Calculated properties

- SiO2(010) [Cc], slab thickness = 12.8 Å: DFT-LDA mean nearest-neighbour distance 1.584 Å, separation of the film's two opposite outermost atomic planes 11.36 Å, shortest interatomic distance d_min 1.534 Å
- Ba2SnPbO6 [I4/m]: DFT (PBEsol) density ρ 7.794 g/cm^3, mean nearest-neighbour distance 2.215 Å, cell length a 5.904 Å, unit cell dimension c 8.516 Å, mean Pb–neighbor distance (6 nearest neighbors) 2.171 Å, mean Sn–neighbor distance (6 nearest neighbors) 2.072 Å
- Ca2Ag7(001) [Cmcm], slab thickness = 21.4 Å: DFT (PBE) vacuum work function 3.92 eV
- ZrRuSi2(010) [Pmc21], slab thickness = 21.2 Å: DFT (r2SCAN) average DOS within approximately ±0.2 eV of the Fermi level 0.532 states/eV per atom
- Ge5STe4 [Cm]: GLLB-SC orientationally averaged effective hole mass (harmonic average) 0.059 m₀
- FeS, ultrathin sheet: DFT-LDA average DOS within approximately ±0.4 eV of the Fermi level 0.541 states/eV per atom
- GaAlP2(11-20) [R3m], slab thickness = 9.7 Å: DFT (PBE) specific surface energy 0.84 J/m²
- WMoO6 [Pm], ultrathin sheet, 1L nanosheet: LAK (remark: doubtful) E_vac − E_VBM 8.49 eV
- TiV4Si3(101) [I4/mcm], slab thickness = 6.3 Å: DFT (r2SCAN) (remark: doubtful: it includes the strain energy of another functional's geometry) specific surface energy 2.21 J/m²
- Ti2V2Mn2FeCo [P4mm]: DFT (PBEsol) volume 12.0 A^3/atom
- MgO [Fm-3m]: rigid-ion Morse (force field) volume 9.5 A^3/atom [experiment: volume = 9.31 Å³/atom (296 K, diffraction)]
- CdZnSSe(11-20) [R3m], slab thickness = 8.0 Å: DFT (PBE) (remark: doubtful: it includes the strain energy of another functional's geometry) specific surface energy 0.25 J/m²
- LaCuOS(100) [P4/nmm], slab thickness = 5.9 Å: DFT (r2SCAN) specific surface energy 0.93 J/m²
- WAsBr [P63mc], ultrathin sheet, 1L nanosheet: DFT-LDA (remark: doubtful) EA 5.38 eV
- Na2ReI6, ultrathin sheet: hybrid DFT (HSE06) total magnetic moment per atom 0.33 μB/atom
- wurtzite InP(10-10) [P63mc], slab thickness = 3.6 Å: DFT (PBE) EA 3.76 eV [experiment: InP (cubic, F-43m): electron affinity = 4.4 eV]
- 2H-GeC: DFT-LDA volume 11.7 A^3/atom
- TaV3Nb2N6 [P-6]: DFT (PBE) volume 10.7 A^3/atom
- MnPdNiAl [P4mm]: WC total magnetic moment per atom 1.07 μB/atom
- W2S3Se [P-3m1]: PBE0@PBE calculated largest energy gap near the Fermi level 1.973 eV, calculated ε(lowest unoccupied) − ε(highest occupied) 1.973 eV
- YAl2N3 [P21/m]: DFT (PBEsol) volume 10.6 A^3/atom
- Au4Al [R-3m]: DFT (PBEsol) volume 16.7 A^3/atom [experiment: Au4Al (P213): volume = 16.59 Å³/atom (diffraction)]
- Na2ZnTaO4 [P-6m2], Na_{Zn}^{0}, 32 atoms per supercell, pure elements as reference: DFT (PBE) formation enthalpy -1.47 eV
- Bi3SbSeTe5, Se_{Bi}^{0} (site 1 of 3) in a sheet, simulation box of 20 atoms: DFT (r2SCAN) (remark: doubtful) vacuum work function 5.33 eV
- In3AlGa2P2As4 [C222]: DFT (PBE) (remark: doubtful: the gap is so narrow that the bands may be inverted) orientationally averaged effective hole mass (harmonic average) 0.061 m₀
- Al4GaAsSb4 [Cm]: PET-OMAD-S (machine-learned potential) formation energy per atom -0.16 eV per atom
- Cd4MnS5 [Cm], Va_{Cd}^{0} (site 4 of 4), simulation box of 30 atoms: DFT (PBEsol) (remark: doubtful: the moment doesn't fit the electron count, so bands are partly filled on this k-mesh) M_tot per cell 13.45 μ_B, highest spin magnetic moment among all atomic sites 3.970 μ_B
- Ga5PAs4 [R3m], (11-20) surface, 7.9 Å film: WC (remark: doubtful: it includes the strain energy of another functional's geometry) specific surface energy 0.71 J/m²
- Heusler LiAg2Sn, In_{Sn}, 1-in-8 replacement: PET-MAD-S 1.6 (machine-learned potential) substitution energy -0.08 eV
- SnGeO4(010) [Cmmm], slab thickness = 9.8 Å: DFT (PBE) calculated band-gap energy 0.85 eV
- Al3PAs2 [I-4m2], Va_{P}^{0}, simulation box of 30 atoms: B3LYP calculated largest energy gap near the Fermi level 1.568 eV, calculated ε(lowest unoccupied) − ε(highest occupied) 0.000 eV
- CrIrCoPb [F-43m]: DFT (PBE) total magnetic moment per atom 1.01 μB/atom